Nb12CrAl5C6 (space group P-62m), double counting: fixed, bands: r2scan, kelvin: 600 / r2SCAN+DMFT at 600 K with a fixed double counting / smaller of the magnetic-ion shares of the valence and conduction band edge states in DMFT, taken as 0 when no gap exists or a wide band sets it 0.00 %
V3C2 (space group C2/m) / r2SCAN meta-GGA / crystal density 5.70 g cm⁻³ / energy of cohesion 6.43 eV/atom / density of states at the Fermi energy 0.539 per eV per atom
TiV4As3 (space group Pnma) / DFT (PBEsol) / elastic shear modulus 70 GPa / Young's modulus 185 GPa
MnRu2Al3 (space group P-3m1) / r2SCAN meta-GGA / bulk modulus B0 183 GPa
TiTa2Nb2S8 (space group P-6m2), double counting: fixed, bands: pbesol, kelvin: 600 / PBEsol+DMFT at 600 K with a fixed double counting / smaller of the magnetic-ion shares of the valence and conduction band edge states in DMFT, taken as 0 when no gap exists or a wide band sets it 0.00 %
SiB2O5 (space group Ama2) / r2SCAN+rVV10 / net magnetization 0.00 μ_B/atom
K3(TeO3)I (space group P3), (10-10) surface / r2SCAN meta-GGA (remark: perhaps lowered by a distortion) / specific surface energy 0.16 J m-2
pyrite-type MgTe2 (space group Pa-3), (210) surface plane / r2SCAN meta-GGA / specific surface energy 0.40 J m-2
Ga3AlO3 (space group P63/mmc) / r2SCAN meta-GGA / cell volume per atom 11.9 Å3/atom
La2Fe3CoGe4 (space group C222) / r2SCAN meta-GGA / crystal density 7.27 g cm⁻³ / energy relative to competing phases 65 meV atom⁻¹ / density of states at the Fermi energy 0.42 per eV per atom
Ta3V (space group Pm-3n) / r2SCAN meta-GGA / crystal density 14.17 g cm⁻³ / energy relative to competing phases 78 meV atom⁻¹ / energy of cohesion 7.11 eV/atom / density of states at the Fermi energy 0.41 per eV per atom
VB2O4 (space group Cc) / r2SCAN+U / net magnetization 0.00 μ_B/atom
BaMnCrO6 (space group P1) / r2SCAN+U (remark: the magnetic order is undecided) / net magnetization 0.17 μ_B/atom
Ru2OBr2Cl4 (space group C2/m), (40-1) surface plane / r2SCAN+rVV10 / specific surface energy 0.16 J m-2
TiO2-II (space group Pbcn), (021) surface / r2SCAN meta-GGA / specific surface energy 1.12 J m-2; vs measured: TiO2 (rutile, P42/mnm): mean surface energy 2.2 J/m² (surface enthalpy)
ScFe (space group I4/mcm), (112) surface plane / DFT (PBEsol) / electron work function 3.50 eV
Zn2MnWS6 (space group P3) / r2SCAN+rVV10 / cell volume per atom 19.8 Å3/atom
NiPd5In2 (space group Cmmm) / r2SCAN meta-GGA / crystal density 10.98 g cm⁻³ / energy of cohesion 4.16 eV/atom / density of states at the Fermi energy 0.465 per eV per atom
NiSiN2 (space group P42/mmc) / r2SCAN meta-GGA / E_f -0.73 eV/atom
BaMo2O4 (space group Fd-3m) / r2SCAN+U / E_f -2.24 eV/atom
Th2GeTe (space group R-3m) / r2SCAN+rVV10 / net magnetization 0.00 μ_B/atom
RbF (space group Pm-3m) / r2SCAN, harmonic / min. optical phonon freq. at Γ (DFT-r2SCAN, neg. if imag.) 130 cm⁻¹ / r2SCAN maximum zone-center phonon frequency without the nonanalytic correction 130 cm⁻¹ / lowest r2SCAN vibrational frequency among modes that double the unit cell (negative for an imaginary mode) 25 cm⁻¹ / largest-magnitude imaginary frequency in the r2SCAN phonon spectrum (shown as negative, 0 if none) 0 cm⁻¹ / highest frequency in the r²SCAN phonon dispersion 270 cm⁻¹ / phonon DOS centroid (r2SCAN) 129 cm⁻¹; vs measured: RbF (Fm-3m): highest zone-centre phonon 156 cm⁻¹ (far-infrared reflection)
La2SbO5 (space group P-1) / r2SCAN+rVV10 / cell volume per atom 15.6 Å3/atom
Cr2VO5 (space group C2/c) / r2SCAN+U / E_f -2.38 eV/atom
ZrCo3Ge3 (space group Pnma) / r2SCAN meta-GGA / cell volume per atom 14.0 Å3/atom
NbO(SeO3)F (space group P21/c) / r2SCAN+rVV10 / E_f -2.10 eV/atom
Mg4VO5 (space group I4/m) / PBEsol+DMFT at 600 K, paramagnetic / largest instantaneous local magnetic moment along one axis from DMFT 2.99 μB / largest screened local moment along one axis from paramagnetic DMFT 2.92 μB / calculated energy gap of the paramagnetic state from dynamical mean-field theory 3.5 eV
TiGeMoS4 (space group P3) / r2SCAN+rVV10 / E_f -0.98 eV/atom
Ag4Hg3Sn2Se9 (space group P1) / r2SCAN+rVV10 / net magnetization 0.00 μ_B/atom
MgFeGa (space group C2/c) / r2SCAN meta-GGA / net magnetization 0.00 μ_B/atom
ScInHfS5 (space group R3m) / r2SCAN+rVV10 / E_f -1.56 eV/atom
Fr2CsScF6 (space group Fm-3m), (110) surface plane / r2SCAN meta-GGA / specific surface energy 0.27 J m-2